First-principles data

r2SCAN with the coupling to phonons predicts that hexagonal NiBe₃Al₂ [P6₃/mmc, No. 194] has an electronic specific heat coefficient γ calculated with r2SCAN of 2.49 mJ/(mol K²).
r2SCAN gives the (010) surface of Y3InC2 [Pmmn] a work function of 3.91 eV.
PBEsol gives hexagonal Ni₃GaGe₂ [P6/mmm, No. 191] a mean atomic volume of 13.7 Å3/atom.
r2SCAN predicts that monoclinic Na₂InGaGe₄ [Cc, No. 9] has a mean atomic volume of 22.3 Å3/atom.
Experiment gives VB2 (P6/mmm) a linear thermal expansion coefficient of 7.6 10⁻⁶/K (300 to 1300 K). r2SCAN gives AlB2-type VB2 [P6/mmm] a mean linear thermal expansion coefficient at 300 K within the full quasi-harmonic approximation (r2SCAN) of 6.1 ppm/K and a percentage of the positive CTE contribution offset by negative-Grüneisen modes at 300 K (r2SCAN) of 0.00 %.
Meep, on r2SCAN+rVV10 with the gap of G0W0 from r2SCAN predicts that orthorhombic Rb₂NaIn₃Te₆ [Ibam, No. 72] (gap: G0W0, wavelength: 248, period: 100, width: 30, height: 150) has a WGP ER (λ = 248 nm) of 36.3 dB and a TM transmittance of the wire-grid polarizer at 248 nm of 43 %.
r2SCAN+D4 predicts that the (0 1 -4) face of triclinic Y₂Hg₉Ge₄F₂₄ [P-1, No. 2] (remark: perhaps lowered by a distortion) has an E_surf of 0.33 J/m^2.
r2SCAN predicts that orthorhombic BaLu₂O₄ [Pnma, No. 62] has a r2SCAN-BTE phonon thermal conductivity at 300 K, maximised over all directions of 10.93 W/(m K).
As measured, SnTaS2 (P63/mmc) has a volume of 20.49 Å³/atom (diffraction). r2SCAN predicts that hexagonal SnTaS₂ [P-6m2, No. 187] has a mean atomic volume of 21.0 Å3/atom.
Boltzmann equation in r2SCAN gives SrMn4Be10As10 [C2/m] (temperature: 300) an average frequency-normalised phonon broadening at 300 K at the r2SCAN level of 2.6 %.
r2SCAN predicts that zinc-blende aluminium phosphide (carriers: holes, per-atom: 0.1) has a r2SCAN-calculated critical temperature for superconductivity at a hole doping level of 0.1 per atom of 0.9 K, a r2SCAN-based critical temperature for superconductivity in anisotropic theory under p-type doping of 0.1 holes per atom of 0.9 K, a λ (r2SCAN, 0.1 holes/atom) of 0.41 and an Allen–Dynes log-average phonon frequency (0.1 holes/atom, r2SCAN) of 21.4 meV.
r2SCAN gives the (3 3 2) face of tetragonal dimolybdenum boride [I4/m, No. 87] an E_surf of 3.30 J/m^2.
r2SCAN gives the (11-23) face of rhombohedral MgZn₃GaAsSe₄ [R3m, No. 160] an E_surf of 0.61 J/m^2.
r2SCAN gives rock-salt scandium monoselenide a relative width of the superconducting gap distribution on the Fermi surface in r2SCAN, with any spin-orbit coupling correction of 62 %, a London magnetic penetration depth of the defect-free crystal (r2SCAN plus any SOC correction) of 51 nm, a ξ_clean (r²SCAN, incl. spin-orbit coupling correction, if any) of 31 nm, an α²F-weighted log-average phonon energy from r2SCAN, including any correction for SOC of 8.0 meV and a Jd (clean limit) of 123 MA/cm².
r2SCAN gives the (1 1 1) face of monoclinic Ni₄BeSi [C2/m, No. 12] (non-spin-polarized) a work function of 4.90 eV.
Boltzmann equation in PET-MAD, on a structure that the potential relaxed and DFT didn't predicts that cubic Li₃Lu₃Mg₁₀S₁₆ [Pm-3n, No. 223] (temperature: 300) has an isotropic average of the lattice thermal conductivity κl at 300 K from MLP-based BTE calculations of 4.16 W/(m K), a phonon thermal conductivity in the direction of highest conductivity at 300 K from Boltzmann transport calculations with an ML potential of 4.16 W/(m K), a κL along the lowest-κ direction at 300 K (MLIP, BTE) of 4.16 W/(m K), a ratio of largest to smallest principal lattice thermal conductivity at 300 K from the phonon Boltzmann equation with a machine-learnt potential of 1.00, a Tr(κL)/3 of the isotope-pure crystal at 300 K from the phonon Boltzmann equation with an ML interatomic potential of 4.17 W/(m K) and a mean ratio of phonon linewidth to phonon frequency at 300 K from the Boltzmann equation with MLIP force constants of 2.70 %.
r2SCAN gives BaSr3In8Ge15 [R3] a calculated band gap Eg of 0.64 eV.
r2SCAN gives tetragonal Ta₄N₅ [I4/m, No. 87] a modulus of rigidity (G) of 183 GPa and an E-modulus of 460 GPa.
r2SCAN gives hexagonal NiMoN₂ [P6₃/mmc, No. 194] a bulk modulus B of 288 GPa.
r2SCAN gives monoclinic HgBe₅I₁₂ [C2, No. 5] a theoretical density of 4.18 g/cm^3, an energy above the convex hull of competing phases of 6 meV/atom and a cohesive energy Ec of 2.53 eV/atom.
MPB, on r2SCAN with the gap of HSE06 predicts that monoclinic Hf₆Sn₃SiO₂₀ [P2/c, No. 13] has a lower wavelength bound of a waveguide's anomalous-dispersion regime of 529 nm.
HSE06 gives tetragonal HgAsP [P4₁2₁2, No. 92] a calculated band gap Eg of 1.32 eV.
r2SCANh, of the electrons alone, at long wavelengths predicts that orthorhombic CsCdAlP₂ [Cccm, No. 66] has a birefringence magnitude of 0.567 and a refractive index of 2.469.
r2SCAN+U gives hexagonal vanadium monoxide [P6₃/mmc, No. 194] (temperature: 300) a four-phonon scattering fraction for heat-carrying modes at 300 K from the Boltzmann transport equation with r2SCAN+U of 8.0 % and a MFP above which phonons contribute half of κL at 300 K from the Boltzmann transport equation with r²SCAN+U of 119.6 nm.
r2SCAN gives the (10-10) face of hexagonal PaNi₃ [P6₃/mmc, No. 194] (non-spin-polarized) a work function of 4.27 eV.
HSE06 predicts that monoclinic CsSn₂I₅ [C2/m, No. 12] has a calculated band gap Eg of 1.33 eV.
HSEsol gives tetragonal Bi₂ZrTiO₇ [P4₁, No. 76] a net magnetization of 0.00 μ_B/atom.
r2SCAN gives Tl2HgS2 [Pnnm] a ΔEf of -0.34 eV/atom.
Experimentally, SnO (P4/nmm) has a refractive index of 2.78 (at 589 nm). HSE06, on the structure from r2SCAN+rVV10, of the electrons alone, at long wavelengths predicts that rhombohedral stannous oxide [R3, No. 146] has a HSE06-calculated refractive-index anisotropy Δn of 0.145 and a HSE06 refractive index of 2.595.
Boltzmann equation in PBEsol gives tetragonal CaSn₄Te₅ [I4/m, No. 87] (temperature: 300) an average lattice thermal conductivity at 300 K from the Boltzmann transport equation (PBEsol) of 2.29 W/(m K), a smallest principal value of the PBEsol BTE lattice thermal conductivity tensor at 300 K of 2.00 W/(m K), a PBEsol-BTE phonon thermal conductivity anisotropy factor (maximum/minimum) at T = 300 K of 1.44, a mean relative phonon linewidth at 300 K (BTE, PBEsol) of 3.52 % and a ratio of off-diagonal to total phonon thermal conductivity at 300 K in a PBEsol BTE calculation of 12.29 %.
r2SCAN+U predicts that the (1 1 -1) face of monoclinic Pb₂WO₅ [C2/m, No. 12] has a valence band maximum below the vacuum level of 5.72 eV.
r2SCAN gives the (1 1 0) face of monoclinic MoReSi₂ [P2₁, No. 4] an E_surf of 2.40 J/m^2.